With r2SCAN+rVV10, we obtain for an atomically thin sheet of BN (boron nitride) (P-6m2) (1L) a computed Eg of 5.18 eV. Experiment gives BN (P-6m2) an optical gap of 6.1 eV (film, 1 layer, 10 K, deep-UV reflectance and photoluminescence).

With DFT-LDA, we obtain for LiBeAs (P4/nmm) (remark: doubtful: it includes the strain energy of another functional's geometry) a heat of formation of -0.51 eV per atom.

With DFT (PBE), we obtain for TaNb3As4O20 (Pm) (remark: doubtful) a hole conductivity effective mass (directional harmonic mean) of 2.140 m_e.

With DFT (PBEsol), we obtain for SrCaOsH6 (F-43m) a Hill-averaged shear modulus GH of 36.13 GPa, a VRH Young's modulus of 89.68 GPa, an ω_max(Γ) of the simulation cell of 1907 cm⁻¹, a ΔH_mix relative to Sr2OsH6 (Fm-3m) and Ca2OsH6 (Fm-3m) of 11.15 meV/atom, a Poisson's ratio (Voigt–Reuss–Hill average) of 0.241 and a longitudinal sound velocity vl (polycrystalline) of 4.431 km/s.

With rev-vdW-DF2, we obtain for a Cl substitutional on S in 2H-tungsten disulfide (P6_3/mmc) (1-in-16 doping, with +2.4% equibiaxial strain parallel to (0001)) (remark: doubtful: it includes the strain energy of another functional's geometry) an energy of substitution of 1.58 eV.

With r2SCAN meta-GGA, we obtain for Pd2Au3Ag (100) (C2/m) (film 11.6 angstroms in thickness) (remark: doubtful) a density of states within about 0.2 eV of the Fermi energy of 0.387 states/eV per atom.

With HSE06 hybrid DFT, we obtain for Cd2Zn2TeSe3 (Fmm2) (remark: doubtful: it includes the strain energy of another functional's geometry) a ΔH_mix relative to CdZnTe2 (P-4m2) and CdZnSe2 (P-4m2) of 10.83 meV/atom.

With DFT (PBEsol), we obtain for alpha-quartz silica (0001) (P3_221) (film 9.1 angstroms in thickness) a CBM depth below vacuum of 4.69 eV. In experiments on SiO2 (amorphous), the electron affinity is 0.9 eV (298 K).

With DFT (PBE), we obtain for the (111) surface of K (Im-3m) (16.6 Å film) a surface energy of 0.14 J/m^2. When K (Im-3m) is measured, the mean surface energy is 0.12 J/m².

Calculations on the (110) face of NbP (niobium phosphide) (I4_1md) (film 7.0 angstroms in thickness) with rSCAN (remark: doubtful: it includes the strain energy of another functional's geometry) yield a surface energy of 2.29 J/m^2.

Calculations on the (11-20) surface of NaBiF4 (R-3m) (4.0 Å film) with HSE06@PBE yield a CBM depth below vacuum of 1.94 eV.

With DFT (PBEsol), we obtain for La2LuScO6 (P3m1) an electron effective mass of 1.27 m_e.

Calculations on Ga2Al3P3As2 (Cm) with DFT (PBEsol) yield a hole conductivity effective mass (directional harmonic mean) of 0.246 m_e, a Hill-averaged shear modulus GH of 45.32 GPa and a VRH Young's modulus of 114.3 GPa.

Calculations on the (101) face of CuO (cupric oxide) (P4_2/mmc) (film 10.1 angstroms in thickness) with DFT (PBEsol) yield a mean nearest-neighbour (NN) spacing of 1.873 Å, a slab thickness d between the centres of the outermost atoms of 8.586 Å and a shortest interatomic distance of 1.822 Å.

With HSE06@PBE, we obtain for monoclinic InGaO3 (100) (C2/m) (film 6.4 angstroms in thickness) (remark: doubtful: differences from other cells or methods may come from unequal k-meshes, smearings or other settings) a computed Eg of 3.56 eV. As measured, bulk InGaO3 (β-Ga2O3 type, C2/m) has a band gap of 3.3 eV (approximate).

Calculations on a Hf substitutional on Ta in Ta2WRu (P4/mmm) (1 out of 16) with PET-OMAD-S (machine-learned potential) yield an energy of substitution of -0.12 eV.

With MACE-MPA-0 (machine-learned potential), we obtain for Sb substituting for P (next to 2 Al and 2 In) in InGaAlP3 (Imm2) (1 in 15) an energy of substitution of 0.91 eV.

With PET-MAD-S 1.6 (machine-learned potential), we obtain for TaNbTe8 (P422) a heat of formation of -0.33 eV per atom.

Calculations on a neutral Al vacancy (site 2 of 2) in Ga2AlN3 (P3m1) (48-atom cell, from the pure elements) with WC (remark: doubtful: it includes the strain energy of another functional's geometry) yield a ΔEf of 9.43 eV.

Calculations on an Au substitutional on Cd in CdTe (cadmium telluride) (I-4m2) (1-in-16 doping, with +0.75% equibiaxial strain parallel to (001)) with DFT (PBEsol) yield a lattice parameter a of 4.628 Å, a c of 6.352 Å, a ⟨d⟩ from the doped site to its 4 NNs of 2.714 Å and an atomic volume change ΔΩ/Ω0 of -0.882 %.

Calculations on the (11-20) surface of MgGeN2 (P3m1) (9.6 Å film) with DFT-LDA yield a computed minimum direct band gap of 0.840 eV. As measured, MgGeN2 (Pna21) has a band gap of 4.28 eV (film, optical transmittance).

Calculations on a neutral In vacancy in H2InCrO4 (Pm) (32-site supercell) with DFT (PBE) yield a total magnetization of the cell of 8.999 μB and a maximum local spin moment of 2.467 μB.

With MACE-MPA-0 (machine-learned potential), we obtain for a neutral Zr vacancy in rutile-type zirconia (24-atom cell, O-rich growth conditions) (remark: doubtful) a ΔEf of 3.81 eV.

With optB86b-vdW, we obtain for a neutral Te vacancy (next to 6 Sb) in a sheet of GeSb2Te4 (GST124) (28-site supercell) a computed highest occupied to lowest unoccupied eigenvalue gap of 0.000 eV.